Compound, Symmetry, System, Method, Remark, Result, experimental value
La2AsSe, R-3m, -, r2SCAN+D3(BJ)-ATM, -, density of states within about 0.2 eV of the Fermi energy 0.391 states/eV per atom; Fermi velocity averaged over the Fermi surface 6.414 10⁵ m/s, -
PtNiMoTa, "Pmmm, no. 47", -, HSE, -, calculated energy band gap 0.00 eV, -
PbMgPAs, "I212121, no. 24", -, HSEsol, -, calculated minimum vertical band gap 0.696 eV, -
CaBaAs2, "P-6m2, no. 187", -, BEEF-vdW, -, mean atomic volume 32.4 Å3/atom, -
HfSn2GeO8, Cmm2, -, r²SCAN, -, lowest optical-branch frequency at the BZ center (negative for an imaginary mode) 98.66 cm⁻¹; mean phonon thermal conductivity κph at a temperature of 300 K 21.41 W/(m·K); mean κ_lat of the monoisotopic crystal at room temperature 21.88 W/(m·K), -
SrBO3, P1, on the lattice of BaBO3, r²SCAN, -, ε(0) 9.3, -
Sn2La4Ca2CN, "I4/mmm, no. 139", -, r²SCAN, without LO-TO splitting, highest-frequency Γ mode without LO–TO splitting 403 cm⁻¹, -
Ni4LaGe, "Cmmm, no. 65", -, PET-OMat-S (machine-learned potential), -, maximum zone-centre vibrational frequency of the computational cell 279.2 cm⁻¹, -
Zn2HgCd3Te6, "Cm, no. 8", (100) in-plane biaxial strain of +2%, Stillinger-Weber (force field), -, mean atomic volume 32.5 Å3/atom, -
POFCl2, "P21/c, no. 14", pressurized to 4 GPa, rVV10, -, mean atomic volume 17.4 Å3/atom, -
Be7HgS5Se3, "P3m1, no. 156", -, PET-OMat-S+D3(BJ) (machine-learned potential), -, lowest optical-branch frequency at the BZ center (negative for an imaginary mode) 26.09 cm⁻¹, -
Rh3Ir, "Pm-3m, no. 221", -, vdW-DF3-opt1, -, formation enthalpy -0.01 eV atom⁻¹, -
BaS2O6, "R3, no. 146", constrained to the CaS2O6 lattice, rVV10, -, lowest optical-branch frequency at the BZ center (negative for an imaginary mode) 37.70 cm⁻¹, -
CuRuTi4, "P4/mmm, no. 123", -, PET-OMat-S (machine-learned potential), -, C44 75.56 GPa; ν_VRH 0.297; isotropic aggregate VP 5.848 km s⁻¹; vt (polycrystal) 3.142 km s⁻¹; Debye temperature from elastic wave velocities 419.6 K, -
InNi2PdCo, "P3m1, no. 156", -, GGA-PBEsol, -, C13 101.6 GPa; C33 229.3 GPa; C44 53.20 GPa; maximum local spin moment 1.876 μ_B; ν_VRH 0.386; isotropic aggregate VP 4.664 km s⁻¹, -
NbO, R-3m, -, GGA-PBEsol, -, density of states within about 0.2 eV of the Fermi energy 0.455 states/eV per atom; Fermi velocity averaged over the Fermi surface 7.431 10⁵ m/s; Voigt–Reuss–Hill shear modulus 147.6 GPa; polycrystalline Young's modulus (Hill) 375.5 GPa; C11 476.1 GPa; C12 243.5 GPa, -
InZnHfSc, "P4mm, no. 99", -, r²SCAN, -, density of states within about 0.2 eV of the Fermi energy 0.655 states/eV per atom; Fermi velocity averaged over the Fermi surface 2.606 10⁵ m/s; polarization-averaged intraband plasma energy 2.790 eV; ab-plane unscreened plasma frequency 3.046 eV; Drude ħω_p (c-axis component) 2.187 eV; direction-averaged resistivity scaling figure of merit (ρ0λ) 20.15 10⁻¹⁶ Ω m², -
GaRh3CaGe, "P-6m2, no. 187", -, GGA-PBEsol, -, out-of-plane (c-axis) ρλ product 5.122 10⁻¹⁶ Ω m²; ν_VRH 0.281; isotropic aggregate VP 5.558 km s⁻¹; vt (polycrystal) 3.070 km s⁻¹; Debye temperature from elastic wave velocities 397.4 K, -
MnBa2O3, "Immm, no. 71", constrained to the Sr2MnO3 lattice, DFT-LDA, -, density of states within about 0.2 eV of the Fermi energy 0.211 states/eV per atom; spin polarization near EF -38.83 %; maximum local spin moment 2.778 μ_B, -
AgTi4C2Sb, "P-6m2, no. 187", -, r²SCAN, -, phonon-limited basal-plane resistivity at room temperature 29.75 μΩ-cm; phonon-limited electrical resistivity ρc at room temperature 41.53 μΩ-cm; 300 K electron mean free path 5.615 nm, -
Ga4Se3S5, "P1, no. 1", (001) in-plane biaxial strain of +2.4%, r²SCAN, -, strain-induced change in total energy 4.120 meV atom⁻¹; average in-plane stress (σxx + σyy)/2 (tensile > 0) 1.182 GPa, -
AgLuMg2, "F-43m, no. 216", -, SevenNet-l3i5 (machine-learned potential), -, formation enthalpy -0.15 eV atom⁻¹, -
Ir2Zr, "Cmmm, no. 65", constrained to the TiIr2 lattice, r2SCAN+rVV10, -, calculated energy band gap 0.00 eV, "unstrained Ir2Zr (Fd-3m): band gap = 0 eV (a metal, no gap)"
NiPt2Zr, "P4/mmm, no. 123", -, GGA-PBEsol, -, formation enthalpy -0.89 eV atom⁻¹, -